At the r²SCAN+rVV10 level, a 2D sheet of InGaSSe (space group No. 160) (1 layer thick) (remark: doubtful) shows a CBM depth below vacuum of 4.32 eV.
According to PBE+D3(BJ), I substituting for Se in NbWS2Se2 (space group P-6m2) (1 in 8) has a lattice parameter along the a axis of 3.298 angstrom, a c lattice constant of 12.29 angstrom, a doped-site bond distance d_avg, averaged over the 3 nearest neighbours of 2.732 angstrom and a volumetric strain based on volume per atom of 0.594 %.
At the DFT (PBE) level, CaPbS2(11-20) (space group No. 166) (4.1 Å thick) shows a CBM depth below vacuum of 2.29 eV.
According to DFT (PBEsol), a neutral vacancy on the Ge sublattice (VGe) (site 3 of 4) in SiGe (space group No. 6) (simulation box of 32 atoms) has a mean radial displacement of the defect's first coordination shell (positive outward) of -0.349 angstrom and a maximum displacement of a host atom from its unrelaxed position of 0.472 angstrom.
According to MACE-MPA-0 (machine-learned potential), Ba2TiNbO6 (space group No. 123) has a volume of 13.8 Å³ per atom.
At the DFT (PBE) level, a 2D sheet of Hf2Zr2Te5Se3 shows a vacuum work function of 4.89 eV.
According to DFT (PBE), zinc-blende BP(110) (space group No. 216) (6.4 Å thick) has a CBM depth below vacuum of 5.12 eV.
According to r2SCAN meta-GGA, a neutral vacancy on the Cu sublattice (VCu) in CuAl4 (space group No. 71) (35-atom simulation cell, Al-rich chemical potentials) (remark: doubtful: it includes the strain energy of another functional's geometry) has a formation energy E_f of 0.79 eV.
At the PBE+D3(BJ) level, a neutral vacancy on the Al sublattice (VAl) (site 2 of 2) in beta-AlF3 (simulation box of 24 atoms) shows a total spin moment m_s of the cell of 3 μ_B and a maximum site-projected spin moment of 0.500 μ_B.
Experiment gives Fe (γ, Fm-3m) a mean surface energy of 2.15 J/m² (high temperature, printed temperature unit doubtful). At the revPBE level, the (001) surface of fcc Fe (space group Fm-3m) (7.0 Å film) (remark: not the ground state) shows a surface energy γ of 1.65 J m-2.
According to HSEsol, a 2D sheet of rhombohedral Sb2Te3 (2 monolayers) has an ionisation energy of 5.10 eV.
At the revPBE level, Ca4I5Br3 (space group No. 8) (remark: doubtful: it includes the strain energy of another functional's geometry) shows a ΔH_mix relative to CaBr2 (Pnnm) and CaI2 (Pnnm) of 6.929 meV/atom.
At the r²SCAN+rVV10 level, the (11-20) surface of Ga2Al2PAs3 (space group R3m) (7.9 Å film) (remark: doubtful: it includes the strain energy of another functional's geometry) shows a surface energy γ of 0.94 J m-2.
According to DFT (PBEsol), a F-for-N substitution (FN) in rock-salt TiN (space group No. 225) (1/16 substitution) has a ΔE_sub of -0.20 eV.
At the r2SCAN meta-GGA level, B1 InN (remark: doubtful: the average over energy may be far from the value at the Fermi level itself, and can even change the other way) shows a DOS within ~0.4 eV of E_F of 0.008 states/eV per atom.
At the r2SCAN meta-GGA level, a neutral vacancy on the Si sublattice (VSi) (site 9 of 11) in GeSi11 (space group No. 8) (simulation box of 36 atoms) shows a theoretical E_LUMO − E_HOMO of 0.000 eV.
At the DFT (PBE) level, Ag3CuSn2(010) (space group No. 71) (6.3 Å thick) shows a theoretical energy gap of 0.00 eV.
At the DFT (PBE) level, MgZn3S3Te (space group Amm2) shows an E_f of -0.84 eV atom⁻¹.
At the r2SCAN meta-GGA level, the (001) surface of rock-salt VC (space group Fm-3m) (22.6 Å film) shows a mean nearest-neighbour distance of 2.037 angstrom, a slab thickness between the outermost nuclei of 20.82 angstrom and a shortest interatomic distance of 1.923 angstrom.
According to DFT (PBEsol), MgCuO2 (space group No. 31) has a lattice parameter along the a axis of 3.302 angstrom, a cell length b of 5.370 angstrom, a c lattice constant of 5.196 angstrom, a theoretical density of 4.320 g/cm^3, a mean nearest-neighbour distance of 1.942 angstrom and a shortest interatomic distance of 1.926 angstrom.
In experiments on Cs2CdCl4 (I4/mmm), the volume is 33.36 Å³/atom (diffraction). According to PET-OMat-S (machine-learned potential), Ruddlesden–Popper Cs2CdCl4 has a volume of 35.5 Å³ per atom.
At the DFT (PBEsol) level, TiNbN2(001) (space group No. 141) (4.3 Å thick) shows a surface energy γ of 1.50 J m-2.
At the DFT (PBEsol) level, the (11-20) surface of LaY3O6 (space group P3m1) (5.6 Å film) shows an ionisation energy of 4.03 eV.
According to SevenNet-0 (machine-learned potential), a neutral Sb vacancy (next to 3 Al and 1 In) in In4Al2P3Sb3 (space group P3m1) (36-atom cell, from the pure elements) has a formation energy E_f of 2.34 eV.